When Ta4Ti5 (space group I4/mmm) is calculated with r²SCAN, the density is 10.12 g/cm^3, the avg. NN distance rNN is 2.802 Å, the a is 9.642 Å, the unit-cell parameter c is 3.398 Å and the Ti-site bond length averaged over the 8 nearest neighbours is 2.855 Å.
We ran LDA on ZnMoF6 (space group P4/mmm) (P4/mmm order with 33% unlike pairs) and found that its magnetic moment per atom is 0.20 μ_B/atom.
When Ti2Br5Cl (space group Amm2, #38) is calculated with PBEsol+DMFT, the maximum long-time d-shell magnetic moment in the paramagnetic phase is 0.553 Bohr magnetons, the largest unscreened (instantaneous) d-shell local moment is 1.453 Bohr magnetons and the quasiparticle mass renormalization is 1.662.
When PbMg2Se2Te (space group P3m1, #156) is calculated with LDA, the computed minimum vertical band gap is 1.285 eV.
We ran r²SCAN on Sc4CoCu3 (space group P4/mmm) (-3.6% biaxial strain in the (001) plane) and found that its density of states within about 0.2 eV of the Fermi energy is 0.633 states/eV per atom, its DOS spin polarization near EF is -0.08 %, its M_orb for the most magnetic atomic species is 0.030 Bohr magnetons and its mean in-plane stress (negative in compression) is -4.872 GPa.
We ran GGA-PBEsol on TaTiNbMo5 (space group I4mm) and found that its formation energy per atom is -0.13 eV per atom.
We ran r²SCAN on YNbGe (space group I4/mmm) and found that its a is 4.012 Å, its unit-cell parameter c is 15.74 Å, its density is 6.671 g/cm^3 and its avg. NN distance rNN is 2.857 Å.
When Sr2RhCdN (space group P4/mmm) is calculated with GGA-PBEsol, the elastic tensor component C33 is 277.3 GPa, the elastic tensor component C44 is 33.15 GPa, the ν_VRH is 0.274, the aggregate compressional wave velocity VP is 4.381 km/s, the S-wave velocity of the polycrystalline material is 2.444 km/s and the θD from elastic constants is 288.5 K.
We ran r²SCAN on TiMo4Al (space group C2/m) (+0.75% uniaxial strain along [001]) and found that its a is 9.805 Å, its unit-cell parameter b is 3.168 Å, its unit-cell parameter c is 6.365 Å, its density is 8.098 g/cm^3, its avg. NN distance rNN is 2.656 Å and its shortest Mo–X distance (X in the first shell) is 2.614 Å.
Measurements on C26H8Br2F14N2O4 (P-1) at ambient pressure find a volume of 11.57 Å³/atom (100 K, diffraction). When C26H8Br2F14N2O4 (space group P-1, #2) (at 2 GPa) is calculated with LDA, the cell volume per atom is 9.6 Å^3/atom.
We ran r²SCAN on Nb6CuAsP (space group P-6) (+2.4% biaxial strain in the (0001) plane) and found that its εzz (z normal to the (0001) plane) is -2.402 %.
When cadmium aluminum oxide (space group P-42m, #111) is calculated with DD-r2SCANH, the computed bandgap energy is 5.62 eV.
When Mo2RuCo (space group P4/mmm, #123) is calculated with MACE-MPA-0 (machine-learned potential), the VRH shear modulus G is 102.0 GPa, the E_Hill is 271.5 GPa, the elastic tensor component C11 is 359.6 GPa, the elastic tensor component C12 is 231.0 GPa, the elastic tensor component C13 is 206.0 GPa and the elastic tensor component C33 is 394.2 GPa.
When RuNiCuAl (space group P4mm, #99) is calculated with GGA-PBEsol, the formation energy per atom is -0.07 eV per atom.
Experimentally, FePt (P4/mmm) has an ordered moment of 2.8 μB (for Fe, by neutron diffraction, on a bulk sample). When L10 FePt (space group P4/mmm) (+1.5% shear strain between [110] and [001]) is calculated with revTPSS, the density of states within about 0.2 eV of the Fermi energy is 0.618 states/eV per atom, the average Fermi velocity is 5.295 10⁵ m/s, the DOS spin polarization near EF is -39.02 %, the maximum site-projected spin moment is 2.920 Bohr magnetons, the ΔE vs. the undeformed cell is 1.242 meV per atom and the stress in shear is 1.956 GPa.
When sodium monoxide (space group P6_3/mmc, #194) is calculated with GGA-PBEsol, the ΔE relative to R-3m is 68.49 meV per atom.